First-principles data

- monoclinic WMoS3Se [Cm]: DFT (LDA) calculated smallest direct gap 1.355 eV
- Ba2GeO4 [I4/mmm]: HSE06@PBE calculated smallest direct gap 4.012 eV
- rhombohedral BiFeO3 [R3c], biaxial ε_∥ = +3%, (0001) plane: PBE+U calculated smallest direct gap 2.063 eV
- CdZnS2 [P-4m2], +1% biaxial strain in the (110) plane: HSE06@PBE calculated smallest direct gap 2.266 eV
- alpha-TeO2, (001) plane strained biaxially by +1.6%, remaining dimensions unchanged: HSE06@PBE calculated smallest direct gap 3.908 eV [expt.: unstrained TeO2 (alpha-TeO2 (paratellurite), P41212): smallest direct gap 3.79 eV (powder, diffuse reflectance spectroscopy)]
- β′-MoO3 [P2_1/c]: DFT (r2SCAN) calculated smallest direct gap 1.957 eV [expt.: MoO3 (orthorhombic alpha-MoO3, Pnma): smallest direct gap 3.2 eV (nanostructure, diffuse reflectance spectroscopy)]
- stishovite (SiO2) [P42/mnm], +0.75% shear strain between [110] and [001]: GW (G0W0 from PBE) calculated smallest direct gap 7.858 eV [expt.: unstrained SiO2 (P42/mnm): optical gap 8.75 eV (single crystal, 290 K, optical absorption threshold)]
- trigonal ordered MgBr1.5I0.5 [P3m1]: GW (G0W0 from PBE) calculated smallest direct gap 4.775 eV
- tetragonal LiTaO3 [P4/mbm]: HSE06@PBE calculated smallest direct gap 4.532 eV [expt.: LiTaO3 (R3c): smallest direct gap 4.9 eV (298 K)]
- Sn3N4 [P31c]: HSE06@PBE calculated smallest direct gap 1.431 eV [expt.: Sn3N4 (γ, spinel, Fd-3m): band gap 1.55 eV]
- cubic CsPbI3 [Pm-3m], 2 GPa: GW (G0W0 from PBE) calculated smallest direct gap 1.691 eV
- tetragonal Ba2SrHf3O9 [P4mm], constrained to the Ba2SrTi3O9 lattice: PBE+U calculated smallest direct gap 3.789 eV
- alumotantite (AlTaO4), [010] axis strained uniaxially by +2%: DFT-PBE calculated smallest direct gap 3.363 eV
- rhombohedral MgZnSnGeO6 [R3], 4 GPa: DFT-PBEsol calculated smallest direct gap 2.614 eV
- 1T-SnSe2 [P-3m1]: GW (G0W0 from PBE) calculated smallest direct gap 1.365 eV [expt.: smallest direct gap 1.62 eV (CdI2 type (C6), direct transition, optical absorption)]
- HgSiNP [P3m1], +1.5% uniaxial strain along [11-20], other dimensions held: rSCAN calculated smallest direct gap 0.337 eV
- rhombohedral perovskite KNbO3: DFT (LDA) calculated smallest direct gap 3.292 eV
- rhombohedral LaAlO3 [R-3c]: r²SCAN+rVV10 calculated smallest direct gap 4.412 eV [expt.: band gap 5.6 eV (perovskite)]
- orthorhombic BeS2 [Cccm], biaxial ε_∥ = +4.5%, (001) plane: SCAN calculated smallest direct gap 1.368 eV
- hexagonal Na2MgSn [P6_3/mmc], biaxial ε_∥ = -3%, (0001) plane: mBJ calculated smallest direct gap 0.716 eV
- rhombohedral BaTiO3 [R3m]: PBE0 calculated smallest direct gap 4.870 eV [expt.: BaTiO3 (tetragonal, P4mm): smallest direct gap 3.13 eV (single crystal, 298 K, from k^2 extrapolation, optical absorption edge)]
- zinc-blende ZnTe, (001) plane strained biaxially by +2.4%, remaining dimensions unchanged: PBE0@PBE calculated smallest direct gap 2.581 eV [expt.: unstrained ZnTe (cubic, F-43m): band gap 2.2 eV (298 K)]
- rhombohedral Bi2Se3: hybrid DFT (HSE06) calculated smallest direct gap 0.531 eV [expt.: band gap 0.2 eV (trigonal layered, optical measurement)]
- RbAsF6 [R-3]: DFT-PBEsol calculated smallest direct gap 5.192 eV